Computed values

formula & symmetry & system & functional & remark & work function [eV] & lab value \\
\hline
monoclinic Ru2GaP(100) surface & No. 4 & slab thickness = 14.1 Å & r²SCAN & - & 4.64 & - \\
tetragonal Au(001) surface & No. 139 & slab thickness = 8.6 Å & GGA-PBE & - & 4.86 & Au (fcc, Fm-3m): work function = 5.47 eV (single crystal, (001) face) \\
tetragonal RuCoSi2(110) surface & No. 123 & slab thickness = 6.2 Å & GGA-PBE & - & 4.86 & - \\
NiSi & - & slab model of the (001) surface, ~11 Å thick & r²SCAN & - & 4.48 & - \\
graphite (C) & No. 194 & two-dimensional structure, N = 2 layers & r2SCAN+rVV10 & doubtful & 4.32 & C (graphene, P63/mmc): work function = 4.5 eV (monolayer, UPS) \\
orthorhombic TiMoSi2(100) surface & No. 31 & slab thickness = 5.9 Å & GGA-PBE & - & 4.42 & - \\
L10 AuAg(110) surface & No. 123 & slab thickness = 10.3 Å & GGA-PBE & - & 4.55 & - \\
rock-salt YS(001) surface & No. 225 & slab thickness = 5.5 Å & r²SCAN & - & 2.57 & - \\
orthorhombic PtSi(010) surface & - & slab thickness = 3.6 Å & GGA-PBE & - & 5.07 & PtSi (Pnma): work function = 4.97 eV \\
orthorhombic Ti3VCN(100) surface & No. 44 & slab thickness = 8.1 Å & optB88-vdW & - & 3.25 & - \\
tetragonal HfTiN2(110) surface & No. 123 & slab thickness = 6.6 Å & GGA-PBEsol & - & 2.52 & - \\
MoGeSi & P21/m & (010) surface, 6.8 Å film & GGA-PBE & - & 4.56 & - \\
bcc Ta(110) surface & - & slab thickness = 4.6 Å & GGA-PBEsol & - & 4.70 & work function = 4.8 eV (bcc, (110) face) \\
monoclinic VCrPt4(100) surface & No. 12 & slab thickness = 4.2 Å & GGA-PBE & not the ground state & 5.35 & - \\
fluorite-type PtAl2(111) surface & - & slab thickness = 17.0 Å & GGA-PBE & - & 4.21 & - \\
Bi4SeTe5 & - & neutral vacancy on the Bi sublattice (V_Bi) (next to 2 Se and 4 Te) in a sheet, 20-atom simulation cell & GGA-PBEsol & doubtful: the cell, or its vacuum, may be too small for this result & 5.33 & - \\
monoclinic MnSSe & No. 10 & two-dimensional structure, 1-layer & rev-vdW-DF2 & - & 5.51 & - \\
TiW3Te6S2 & - & sheet & WC & doubtful & 4.76 & - \\
orthorhombic Ni2GeSi(010) surface & No. 26 & slab thickness = 5.6 Å & GGA-PBEsol & - & 4.50 & - \\
hexagonal Ba2Li2CS(11-20) surface & No. 187 & slab thickness = 4.1 Å & r²SCAN & - & 2.08 & - \\
hexagonal WAl5(10-10) surface & No. 182 & slab thickness = 8.4 Å & r²SCAN & - & 4.23 & - \\
orthorhombic Fe3Ni2(010) surface & No. 69 & slab thickness = 5.7 Å & GGA-PBE & - & 4.72 & - \\
HfGe2 & Cmcm & (001) surface, 7.4 Å film & r²SCAN & - & 4.26 & - \\
fluorite-type CoSi2(111) surface & - & slab thickness = 12.4 Å & r²SCAN & - & 5.17 & CoSi2 (Fm-3m): work function = 4.4 eV (approximate mid-value of reported values) \\
Zn & - & (10-10) film, about 11 Å thick, with Pb for the outermost Zn & rev-vdW-DF2 & - & 3.89 & - \\
Ti2STeSe2 & - & two-dimensional structure & GGA-PBEsol & - & 5.15 & - \\
Li2VO2F & - & (100) film, about 9 Å thick (on the ordered crystal's own axes) & r²SCAN & - & 2.98 & - \\
Ru & - & slab model of the (0001) surface, ~9 Å thick & r²SCAN & - & 5.00 & - \\
hexagonal TiMoN2(11-20) surface & No. 187 & slab thickness = 8.5 Å & GGA-PBEsol & - & 4.09 & - \\
LaCoSi & P4/nmm & (100) surface, 6.1 Å film & GGA-PBE & - & 2.91 & LaCoSi (P4/nmm): work function = 2.7 eV \\
cubic TaC(110) surface & No. 216 & slab thickness = 17.0 Å & DFT-LDA & - & 4.39 & TaC (Fm-3m): work function = 3.7 eV (in vacuum, approximate) \\
D011 NiAl3(010) surface & - & slab thickness = 11.0 Å & GGA-PBEsol & - & 3.87 & - \\